First-principles data

r2SCAN meta-GGA run on K2Nb6P3S6 (P-62m) finished: elastic shear modulus = 47 GPa, Young's modulus = 118 GPa
r2SCAN meta-GGA run on CoSc3Si2 (Pnma) finished: elastic shear modulus = 51 GPa, Young's modulus = 128 GPa
r2SCAN+rVV10 run on As2MgZn2 (P-3m1) finished: elastic shear modulus = 37 GPa, Young's modulus = 96 GPa
r2SCAN meta-GGA run on NiO2Sr (P212121) finished: elastic shear modulus = 37 GPa, Young's modulus = 95 GPa
r2SCAN+rVV10 run on Th2CSe (R-3m) finished: elastic shear modulus = 64 GPa, Young's modulus = 164 GPa
r2SCAN meta-GGA run on NbPd3Te (Pmmn) finished: elastic shear modulus = 32 GPa, Young's modulus = 78 GPa
r2SCAN meta-GGA run on LiSe4Ta2 (Pmma) finished: elastic shear modulus = 38 GPa, Young's modulus = 93 GPa
r2SCAN meta-GGA run on Lu8N6Zr7 (R3m) finished: elastic shear modulus = 64 GPa, Young's modulus = 163 GPa
r2SCAN meta-GGA run on PdPt3Sn4 (P-3m1) finished: elastic shear modulus = 45 GPa, Young's modulus = 123 GPa
r2SCAN meta-GGA run on Ir3Ru (P63/mmc) finished: elastic shear modulus = 155 GPa, Young's modulus = 409 GPa
r2SCAN meta-GGA run on NaO6UV (P21/c) finished: elastic shear modulus = 21 GPa, Young's modulus = 52 GPa
r2SCAN meta-GGA run on B8Ba24IrO24P7 (Cm) finished: elastic shear modulus = 26 GPa, Young's modulus = 65 GPa
r2SCAN+rVV10 run on HgV2O6 (mercury(II) metavanadate) (Pbca) finished: elastic shear modulus = 49 GPa, Young's modulus = 129 GPa
r2SCAN meta-GGA run on CaCuF3SSr (P4/nmm) finished: elastic shear modulus = 35 GPa, Young's modulus = 92 GPa
r2SCAN meta-GGA run on GeNaSe4Sr4 (P-4) finished: elastic shear modulus = 21 GPa, Young's modulus = 53 GPa
r2SCAN meta-GGA run on Mg9P20PtSi10 (I-4) finished: elastic shear modulus = 38 GPa, Young's modulus = 100 GPa
r2SCAN+rVV10 run on HfNORb (Pbca) finished: elastic shear modulus = 25 GPa, Young's modulus = 64 GPa
r2SCAN meta-GGA run on GaNaO3Sr (Pna21) finished: elastic shear modulus = 32 GPa, Young's modulus = 84 GPa
r2SCAN+rVV10 run on Sr5N3 (Cmcm) finished: elastic shear modulus = 22 GPa, Young's modulus = 57 GPa
r2SCAN meta-GGA run on Ba2Zr2Al7Bi (P-3m1) finished: elastic shear modulus = 31 GPa, Young's modulus = 76 GPa
r2SCAN meta-GGA run on AlO10VW2 (P-4) finished: elastic shear modulus = 41 GPa, Young's modulus = 91 GPa
r2SCAN meta-GGA run on CuIrNi6 (Cmmm) finished: elastic shear modulus = 100 GPa, Young's modulus = 261 GPa
r2SCAN+rVV10 run on InRh12Sb10Se13 (P1) finished: elastic shear modulus = 70 GPa, Young's modulus = 178 GPa
r2SCAN+rVV10 run on AsSbTe3 (C2/m) finished: elastic shear modulus = 17 GPa, Young's modulus = 42 GPa
r2SCAN+rVV10 run on Ag2In2Te3S (C2) finished: elastic shear modulus = 14 GPa, Young's modulus = 37 GPa
r2SCAN meta-GGA run on pyrochlore gadolinium hafnate finished: elastic shear modulus = 101 GPa, Young's modulus = 257 GPa
r2SCAN+U run on La12Mo11O36 (P1) finished: elastic shear modulus = 54 GPa, Young's modulus = 146 GPa
r2SCAN meta-GGA run on Ti12Mo4N15 (Fmm2) finished: elastic shear modulus = 184 GPa, Young's modulus = 460 GPa
r2SCAN meta-GGA run on Fe4NiTe4 (I4/m) finished: elastic shear modulus = 24 GPa, Young's modulus = 64 GPa
r2SCAN meta-GGA run on Sc2Mg2Zr4Nb2Al9 (P-6m2) finished: elastic shear modulus = 84 GPa, Young's modulus = 200 GPa
r2SCAN meta-GGA run on BeAl2O4 (P-3m1) finished: elastic shear modulus = 152 GPa, Young's modulus = 372 GPa [experiment: BeAl2O4 (Pnma): shear modulus 160 GPa (single crystal, aggregate average of measured single-crystal elastic constants), Young's modulus 446 GPa]
r2SCAN+rVV10 run on LiSbSeS (Cc) finished: elastic shear modulus = 17 GPa, Young's modulus = 43 GPa